Within r²SCANh, cesium titanium oxide (Cs₂Ti₅O₁₁) in C2/m is found to have a magnetic moment per atom of 0.0 μB/atom.
Within r²SCAN+rVV10, GeP₂S₆ in R3 is found to have a magnetic moment per atom of 0.0 μB/atom.
C-type Ho₂O₃ was studied in r2SCAN (remark: 4f moments left out), where its magnetic moment per atom equals 0.0 μB/atom.
Ca₂AlPN₄ in Pmmn was studied in HSE06, where its magnetic moment per atom equals 0.0 μB/atom.
Ba₃B₂N₄ in P2₁2₁2₁ was studied in r2SCAN, where its magnetic moment per atom equals 0.0 μB/atom.
Within r2SCAN, the Zr-Mo-Al compound ZrMoAl in Amm2 is found to have a magnetic moment per atom of 0.0 μB/atom.
Sc3Rh4Cu in P4/mmm was studied in r2SCAN, where its magnetic moment per atom equals 0.0 μB/atom.
Y3BiO7 in Cmcm was studied in HSE06, where its magnetic moment per atom equals 0.0 μB/atom.
Within r²SCAN+rVV10, TaNi2Rh in I4/mmm is found to have a magnetic moment per atom of 0.0 μB/atom.
Within r²SCAN+rVV10, strontium aluminum oxide (Sr₁₂Al₁₄O₃₃) in I4̄ is found to have a magnetic moment per atom of 0.0 μB/atom.
BaZn2O3 in Pna21 was studied in r2SCAN, where its magnetic moment per atom equals 0.0 μB/atom.
barium gallium tantalum oxide (Ba₄GaTaO₈) in Cmmm was studied in HSE06, where its magnetic moment per atom equals 0.0 μB/atom.
Measurements on Fe3NiN (Pm-3m) find a saturation moment per atom of 1.43 μB (powder). Within r2SCAN, Fe3NiN in Pm-3m is found to have a magnetic moment per atom of 1.8 μB/atom.
Within r2SCAN, Na2Zn3F8 in C2/m is found to have a magnetic moment per atom of 0.0 μB/atom.
Within PBEsol, TiGaSi in Cmcm is found to have a magnetic moment per atom of 0.0 μB/atom.
Within r²SCAN+U, MgFeGaO4 in Imma is found to have a magnetic moment per atom of 0.0 μB/atom.
TaCo3Ga2 in P-3m1 was studied in r2SCAN, where its magnetic moment per atom equals 0.3 μB/atom.
V5Si3 in I4/mcm was studied in r2SCAN, where its magnetic moment per atom equals 0.0 μB/atom.
the Sc-Zr-Ni-Sn compound ScZrNi₂Sn₂ in R3m was studied in r2SCAN, where its magnetic moment per atom equals 0.0 μB/atom.
Within r2SCAN, ordered ZnSe₀.₇₅S₀.₂₅ in R3m is found to have a magnetic moment per atom of 0.0 μB/atom.
Y₃AsTe₃ in P2₁/m was studied in r²SCAN+rVV10, where its magnetic moment per atom equals 0.0 μB/atom.
LiInTe2 in I-42d was studied in HSE06+D3, where its magnetic moment per atom equals 0.0 μB/atom.
the Mg-Au-Sn compound Mg₄AuSn in Pnma was studied in r2SCAN, where its magnetic moment per atom equals 0.0 μB/atom.
Within r2SCAN, NdBi2O4Cl in P4/mmm (remark: 4f moments left out) is found to have a magnetic moment per atom of 0.0 μB/atom.